Ni4B3 (space group Pnma) was studied in r2SCAN, where its G-modulus equals 119 GPa and its Young's modulus E equals 313 GPa.
Within r2SCAN, a Zr6CO2(10-11) slab (space group P-31m, no. 162) is found to have a surface energy of 1.9 J/m2.
Within r2SCAN+U+rVV10, a β-PbO2(110) slab (space group P42/mnm, no. 136) is found to have a surface energy of 1.0 J/m2.
Within DD-RSH-CAM with spin-orbit coupling, ordered Mg0.2Cd0.8O (space group P3m1, no. 156) is found to have a calculated bandgap energy of 1.6 eV.
KIn(CN)4 (space group I41/a, no. 88) was studied in r2SCAN, where its atomic volume equals 20 Å3/atom.
Within G₀W₀@r2SCAN, before the exciton, ZnAl4S7 (space group Pmn21, no. 31) is found to have a calculated G₀W₀ quasiparticle gap (excitonic effects neglected) of 5.01 eV.
a Li3SbS4(010) slab (space group Pmn21, no. 31) was studied in HSE06, as a correction to r2SCAN+rVV10, where its E_vac − E_VBM (HSE06) equals 6.91 eV and its EA (HSE06, most stable surface) equals 3.57 eV.
a BiSnSe2Br(001) slab (space group Pnma, no. 62) was studied in r2SCAN+rVV10, where its ionization energy equals 5.9 eV.
a Tl7S5(20-3) slab (space group C2/m, no. 12) was studied in r2SCAN, where its surface energy equals 0.1 J/m2.
Within DD-r2SCANH with spin-orbit coupling, ordered MgSe0.5S0.5 (space group P-4m2, no. 115) is found to have a calculated bandgap energy of 4.8 eV.
Within HSE06, Gd2W3O12 (space group Pbcn, no. 60) is found to have a calculated lowest direct bandgap of 6.24 eV and a calculated fundamental gap including spin–orbit effects of 6.15 eV.
Within r2SCAN, harmonic, Nb4N5 (space group I4/m) is found to have a r2SCAN frequency of the lowest optical mode at Γ (negative values denote imaginary frequencies) of 126 cm⁻¹, a highest zone-centre mode frequency from r²SCAN, neglecting LO–TO splitting of 650 cm⁻¹, a r2SCAN frequency of the softest cell-doubling mode (imaginary shown as negative) of 95 cm⁻¹, a frequency of the leading phonon instability in r²SCAN (negative, 0 if no mode is unstable) of 0 cm⁻¹, an upper limit of the r2SCAN phonon spectrum of 678 cm⁻¹ and a r²SCAN mean phonon frequency of 376 cm⁻¹.
AgBiCl4 (space group P2/c) was studied in r2SCAN, where its atomic volume equals 28 Å3/atom.
A neutral Ga vacancy in NaGaTe2 (space group I4/mcm) was studied in r2SCAN, where its M_tot(with vacancy) − M_tot(pristine) equals 1 Bohr magnetons.
Within r2SCAN, Nd4Au5Zn3 (space group Pm, no. 6) is found to have a density ρ of 11.05 g/cc, a formation energy with respect to competing phases of 6 meV per atom and a density of states at the Fermi level of 0.56 per eV per atom.
Within r2SCAN, Np3Ni8Zn (space group R-3m) is found to have a density ρ of 11.96 g/cc, a formation energy with respect to competing phases of 27 meV per atom, an atomization energy per atom of 4.58 eV atom⁻¹ and a density of states at the Fermi level of 0.70 per eV per atom.
Within r2SCAN, Zr48Si15As (space group P1, no. 1) is found to have a ΔHf of -0.6 eV atom⁻¹.
Within r2SCAN, rock-salt TmN is found to have an atomic volume of 14 Å3/atom. Experimentally, TmN (Fm-3m) has a volume of 13.90 Å³/atom (diffraction).
a Zr3SnO8(111) slab (space group P-43m, no. 215) was studied in r2SCAN (remark: from the mean of two faces 0.3 eV apart; about 0.6 eV more on a face of like energy), where its χ (semilocal DFT) equals 2.79 eV and its depth of the valence band maximum below the vacuum level in semilocal DFT equals 7.42 eV.
Within r2SCAN+rVV10, against HSE06's band edges, carbon in an interstitial position in Sn3WO6 (space group C2/c, no. 15) is found to have a donor ionisation energy (EC − ED) of 1.28 eV, an acceptor level position above Ev of 1.39 eV and a depth of the defect's deepest level from the nearer band edge of 1.28 eV.
Within r2SCAN, AgIr2O6 (space group P-31m, no. 162) is found to have a bulk modulus B of 97 GPa.
Within the study of doping limits (r2SCAN+rVV10, against HSE06's band edges), Rb2CdSiTe4 (space group I-42m) is found to have a CBM energy minus n-type Fermi-level pinning energy of 0.26 eV, a VBM-referenced Fermi energy at the hole-doping limit of 0.13 eV and a larger of the doping-limit offsets EC − E_lim(n) and E_lim(p) − EV of 0.26 eV.
Within r2SCAN, Zr5Sn2C3 (space group R-3m, no. 166) is found to have a net magnetization of 0.0 μB per atom.
Within r2SCAN, Y4Bi8Ta3WO28 (space group P2/m, no. 10) is found to have a density ρ of 8.56 g/cc, a formation energy with respect to competing phases of 73 meV per atom, an atomization energy per atom of 5.72 eV atom⁻¹ and a density of states at the Fermi level of 0.14 per eV per atom.
BaCuAs (space group P63/mmc, no. 194) was studied in r2SCAN, where its bulk modulus B equals 57 GPa.
Within r2SCAN, a RbScO2(10-17) slab (space group R-3m, no. 166) is found to have a surface energy of 0.6 J/m2.
Within r2SCAN+rVV10, Na4FeO4 (space group P-1, no. 2) is found to have a density ρ of 3.04 g/cc, a formation energy with respect to competing phases of -28 meV per atom and an atomization energy per atom of 3.99 eV atom⁻¹.
Within r2SCAN, CrNi6Sn (space group P-6m2, no. 187) is found to have a density ρ of 9.16 g/cc, a formation energy with respect to competing phases of 62 meV per atom, an atomization energy per atom of 4.34 eV atom⁻¹ and a density of states at the Fermi level of 1.01 per eV per atom.
Within r2SCAN, zinc in an interstitial position in Ba3Zr2O7 (space group I4/mmm, no. 139) (remark: may include the filling of a band) is found to have a binding energy of a single interstitial Zn atom of -5.89 eV and an intercalation voltage for one added Zn atom of -2.95 V.
ordered In1.5Ga0.5O3 (space group R-3, no. 148) was studied in r2SCAN, where its G-modulus equals 71 GPa and its Young's modulus E equals 189 GPa.
FeCo5Ga4 (space group P4/mmm, no. 123) was studied in r2SCAN, where its atomic volume equals 12 Å3/atom.
a DyNiGa2(010) slab (space group Cmcm, no. 63) (non-spin-polarized) was studied in r2SCAN, where its surface energy equals 1.3 J/m2.